{"compound": "Al2SeS", "space_group": "P-6m2", "method": "LDA", "calculated band gap [eV]": 1.2}
{"compound": "GaInHgTe4", "space_group": "I-4", "system": "+2.25% biaxial strain in the (001) plane", "method": "PET-OMAD-S (machine-learned potential)", "energy relative to the unstrained cell [meV/atom]": 2.637, "mean in-plane stress, positive in tension [GPa]": 0.539}
{"compound": "bcc titanium", "method": "r2SCAN", "remark": "doubtful: the cell is unstable against strain in DFT", "elastic constant C11 [GPa]": 88.33, "elastic constant C12 [GPa]": 123.8, "elastic constant C44 [GPa]": 43.83}
{"compound": "Co3Ti3GeSi2", "space_group": "P-6", "method": "PET-OMat-S (machine-learned potential)", "bulk modulus [GPa]": 173}
{"compound": "SnMg4GeSi2N8", "space_group": "P1", "system": "+2.25% uniaxial strain along [100]", "method": "PET-OMAD-S (machine-learned potential)", "energy relative to the unstrained cell [meV/atom]": 3.789, "uniaxial stress, positive in tension [GPa]": 4.733}
{"compound": "AuCu3-type ThSn3", "space_group": "Pm-3m", "method": "rSCAN", "remark": "doubtful", "mean Fermi velocity [10⁵ m/s]": 5.813}
{"compound": "hexagonal boron nitride", "system": "+0.5% uniaxial strain along [1-100]", "experiment": "BN (hexagonal (layered), P63/mmc): smallest direct gap = 6.42 eV (film, 300 K, photocurrent excitation spectroscopy)", "method": "PW91", "calculated smallest direct gap [eV]": 3.537}
{"compound": "AuCsF2", "space_group": "R-3m", "method": "SevenNet-0 (machine-learned potential)", "formation energy [eV/atom]": -1.4}
{"compound": "Ru2LaKO6", "space_group": "Amm2", "system": "+3.6% biaxial strain in the (001) plane", "method": "PBEsol", "calculated band gap [eV]": 0.0}
{"compound": "NbTa2C3", "space_group": "C2/m", "system": "+2.4% uniaxial strain along [001], other dimensions held", "method": "PET-OMat-S (machine-learned potential)", "energy relative to the unstrained cell [meV/atom]": 10.11, "uniaxial stress, positive in tension [GPa]": 11.71}
{"compound": "GaCuSiO4", "space_group": "I2_12_12_1", "system": "at 3 GPa", "method": "PBEsol", "volume [Å³/atom]": 11}
{"compound": "ScSr2S3F", "space_group": "I4mm", "system": "at 1.5 GPa", "method": "SevenNet-0 (machine-learned potential)", "volume [Å³/atom]": 24}
{"compound": "Mg2ZnO3", "space_group": "P-3m1", "system": "-0.5% uniaxial strain along [0001]", "method": "PET-OMat-S (machine-learned potential)", "volume [Å³/atom]": 10}
{"compound": "Cu4SrAs2", "space_group": "R-3m", "system": "-1% biaxial strain in the (0001) plane", "experiment": "unstrained Cu4SrAs2 (R-3m): volume = 17.08 Å³/atom (diffraction)", "method": "PBEsol", "volume [Å³/atom]": 16}
{"compound": "ordered Mg0.75Zn0.25O", "space_group": "C2/m", "method": "PBE", "shear modulus (Hill average) [GPa]": 107.2, "Young's modulus (Hill average) [GPa]": 259.6}
{"compound": "zinc oxide", "space_group": "P4_2/mnm", "system": "+2% biaxial strain in the (001) plane", "experiment": "unstrained ZnO (phase not stated): density = 5606 kg/m³ (hexagonal)", "method": "PBEsol", "lattice constant a [Å]": 5.638, "lattice constant c [Å]": 3.182, "density [g/cm³]": 5.343, "mean distance to the nearest neighbour [Å]": 1.952, "shortest distance from Zn to its first shell of neighbours [Å]": 1.952, "longest distance from Zn to its first shell of neighbours [Å]": 2.020}
{"compound": "ordered Sn0.625Si0.375", "space_group": "P3m1", "method": "PBE", "formation energy [eV/atom]": 0.2}
{"compound": "Ge2Ga2Te5", "space_group": "P-3m1", "method": "rVV10", "lowest optical phonon at the zone centre (negative if imaginary) [cm⁻¹]": -60.54}
{"compound": "Ni2Rb6O5", "space_group": "P4_2/mnm", "method": "PBE+U", "volume [Å³/atom]": 23}
{"compound": "SnMg2GeO6", "space_group": "Cm", "system": "-1.5% biaxial strain in the (100) plane", "method": "HSE06@PBE", "calculated band gap [eV]": 2.1}
{"compound": "In5Ga2PAs6", "space_group": "R3m", "system": "+1.5% biaxial strain in the (0001) plane", "method": "GFN1-xTB (tight binding)", "energy relative to the unstrained cell [meV/atom]": 3.270, "mean in-plane stress, positive in tension [GPa]": 1.319}
{"compound": "half-Heusler titanium nickel tin", "system": "+1.5% biaxial strain in the (001) plane", "method": "rev-vdW-DF2", "energy relative to the unstrained cell [meV/atom]": 5.793, "mean in-plane stress, positive in tension [GPa]": 3.435}
{"compound": "AlNiMn", "space_group": "P6_3/mmc", "system": "-1% uniaxial strain along [1-100]", "method": "PBE", "volume [Å³/atom]": 13}
{"compound": "Be3Cd4SeTe6", "space_group": "Cm", "method": "PBE", "remark": "doubtful: it includes the strain energy of another functional's geometry", "formation energy [eV/atom]": -0.4}
{"compound": "ordered Sn0.625Ge0.375", "space_group": "Cm", "system": "Cm order with 62% unlike pairs", "method": "r2SCAN", "calculated band gap [eV]": 0.0}
{"compound": "MgHg2Te3", "space_group": "I-4m2", "system": "-1.6% uniaxial strain along [110]", "method": "PBEsol", "energy relative to the unstrained cell [meV/atom]": 0.596, "uniaxial stress, positive in tension [GPa]": -0.340}
{"compound": "ordered Hf0.125Zr0.875N", "space_group": "C2/m", "system": "-0.75% biaxial strain in the (001) plane", "method": "PBEsol", "density of states within about 0.4 eV of the Fermi level [states/eV per atom]": 0.313, "energy relative to the unstrained cell [meV/atom]": 1.874, "mean in-plane stress, positive in tension [GPa]": -3.483}
{"compound": "Cr5Cu4Ge4", "space_group": "I4/m", "method": "PBE", "lattice constant a [Å]": 9.732, "lattice constant c [Å]": 3.784}
{"compound": "Al3PAs2", "space_group": "P3m1", "system": "-3% uniaxial strain along [11-20], other dimensions held", "method": "GFN1-xTB (tight binding)", "energy relative to the unstrained cell [meV/atom]": 7.634, "uniaxial stress, positive in tension [GPa]": -3.915}
{"compound": "SnHfS4", "space_group": "P-3m1", "method": "GW (G0W0@PBE)", "calculated band gap [eV]": 1.9}
{"compound": "ordered Zr0.5Ti0.5O2", "space_group": "C2/m", "system": "+0.75% biaxial strain in the (010) plane", "method": "PBEsol", "energy relative to the unstrained cell [meV/atom]": 1.504, "mean in-plane stress, positive in tension [GPa]": 2.404}
{"compound": "Cu2MgSe2", "space_group": "P-4m2", "system": "+1% uniaxial strain along [100]", "method": "HSEsol", "remark": "doubtful: the step to a band edge, which was taken from another method's bands, may not hold here", "calculated smallest direct gap [eV]": 0.456}